{"compound": "Ru2Ir3Ag", "space_group": "P4/mmm, tetragonal", "method": "DFT-HSE06", "elastic constant C33 [GPa]": 389.8, "elastic constant C44 [GPa]": 136.9, "Poisson's ratio (Hill average)": 0.261, "longitudinal speed of sound in a polycrystal [km/s]": 5.362, "transverse speed of sound in a polycrystal [km/s]": 3.052, "elastic Debye temperature [K]": 416.4}
{"compound": "Cu2SiS3", "space_group": "Cmc21", "system": "+1% uniaxial strain along [100]", "method": "DFT (LDA)", "volume [Å³/atom]": 16.7}
{"compound": "Ti4ZnCoN2", "space_group": "Amm2, orthorhombic", "method": "HISS", "volume [Å³/atom]": 11.7}
{"compound": "ScCoIr2B2", "space_group": "Cccm", "system": "+2% biaxial strain in the (010) plane", "method": "PET-OMat-S (machine-learned potential)", "volume [Å³/atom]": 12.5}
{"compound": "TaTiMoS6", "space_group": "P3m1, trigonal", "method": "MS-B86bl", "density of states within about 0.2 eV of the Fermi level [states/eV per atom]": 0.377}
{"compound": "antimony selenide iodide", "space_group": "P63mc, hexagonal", "method": "r²SCAN+D3(BJ)", "remark": "without LO-TO splitting", "highest zone-center phonon frequency [cm-1]": 205, "expt.": "SbSeI (Pnma): highest zone-centre phonon 207 cm⁻¹ (film, Raman)"}
{"compound": "BiSbS3", "space_group": "P21/m", "method": "DFT-HSE06", "theoretical band gap [eV]": 1.52}
{"compound": "Mg3MoP4", "space_group": "Pmn21, orthorhombic", "system": "-0.5% uniaxial strain along [100]", "method": "PET-OMAD-S (machine-learned potential)", "remark": "without LO-TO splitting", "highest zone-center phonon frequency [cm-1]": 424}
{"compound": "Zn2Cd3SSe4", "space_group": "Imm2", "system": "-0.75% biaxial strain in the (001) plane", "method": "PET-OMAD-S+D3(BJ) (machine-learned potential)", "lowest optical phonon at the zone centre (negative if imaginary) [cm⁻¹]": 32.97}
{"compound": "GaAl2N3", "space_group": "P4/nmm, tetragonal", "system": "+1.2% biaxial strain in the (110) plane", "method": "PET-OMat-S+D3(BJ) (machine-learned potential)", "mean lattice thermal conductivity at 300 K [W/(m K)]": 15.57, "lattice thermal conductivity across the c axis at 300 K [W/(m K)]": 17.33, "lattice thermal conductivity along the c axis at 300 K [W/(m K)]": 12.04, "mean lattice thermal conductivity at 300 K with a single isotope of each element [W/(m K)]": 15.64}
{"compound": "Sc3CoAl3Si2", "space_group": "P-62m, hexagonal", "method": "DFT-r2SCAN", "density of states within about 0.4 eV of the Fermi level [states/eV per atom]": 0.322, "highest zone-centre vibration of the computed cell [cm⁻¹]": 389.0}
{"compound": "AsRhF6", "space_group": "R-3", "method": "DFT-PBEsol", "lowest optical phonon at the zone centre (negative if imaginary) [cm⁻¹]": 126.2, "mean electronic relative permittivity": 5.064, "long-wavelength refractive index (mean over directions)": 2.250}
{"compound": "KTlSSe", "space_group": "I212121, orthorhombic", "method": "DFT-r2SCAN", "remark": "doubtful", "static dielectric constant": 14.9}
{"compound": "In5P2As3", "space_group": "Cm, monoclinic", "system": "at 6 GPa", "method": "DFT-HSE06", "theoretical band gap [eV]": 1.21, "expt.": "In5P2As3 (alloy, F-43m): band gap 0.79 eV (film, 77 K, photoluminescence)"}
{"compound": "YAu2AgGa2", "space_group": "P-3m1, trigonal", "method": "AM05", "density of states within about 0.2 eV of the Fermi level [states/eV per atom]": 0.439}
{"compound": "CsScGeBr6", "space_group": "P312, trigonal", "system": "+1.5% shear strain between [11-20] and [0001]", "method": "HISS+SOC", "theoretical smallest direct gap [eV]": 4.295}